First-principles data

| crystal | space group | theory | result | experiment |
|---|---|---|---|---|
| tetragonal KCuF3 | I4/mcm | vdW-DF3-opt2 | m_spin(Cu) 0.57 μB | ordered moment = 0.54 μB (tetragonal polytype, I4/mcm, for Cu) |
| tolbachite (CuCl2) | - | PBE | m_spin(Cu) 0.47 μB | ordered moment = 0.5 μB (monoclinic layered, for Cu, 2 K, neutron powder diffraction) |
| dolerophanite (Cu2O(SO4)) | - | revPBE | m_spin(Cu) 0.53 μB | ordered moment = 0.86 μB (monoclinic dolerophanite, for Cu, 1.5 K, neutron powder diffraction) |
| chalcocyanite (CuSO4) | - | r²SCAN+rVV10 | m_spin(Cu) 0.71 μB | ordered moment = 0.8 μB (CuSO4 type, for Cu, neutron diffraction) |
| thiospinel CuV2S4 | - | HSEsol | m_spin(Cu) 0.09 μB; m_spin(V) 1.64 μB | - |
| Sr2CuO2Cl2 | I4/mmm | PBE0 | m_spin(Cu) 0.68 μB | ordered moment = 0.34 μB (for Cu, neutron diffraction) |
| Ba2Cu3O4Cl2 | I4/mmm | revTPSS | m_spin(Cu) 0.50 μB | ordered moment = 0.58 μB (for Cu, 5 K, neutron powder diffraction) |
| Ba2YCu4O8 | Cmmm | BEEF-vdW | m_spin(Cu) 0.00 μB | - |
| monoclinic CuF2 | P2_1/c | r²SCAN+D4 | m_spin(Cu) 0.74 μB | ordered moment = 0.75 μB (monoclinic distorted rutile, for Cu, neutron powder diffraction) |
| orthorhombic CuGeO3 | Pmma | r²SCAN+D3 | m_spin(Cu) 0.69 μB | - |
| CuSiO3·H2O | R-3 | PBE+D3 | m_spin(Cu) 0.59 μB | - |
| LiCuVO4 | Imma | PBE+D3 | m_spin(Cu) 0.58 μB | ordered moment = 0.31 μB (orthorhombically distorted inverse spinel, single crystal, for Cu, elastic neutron diffraction) |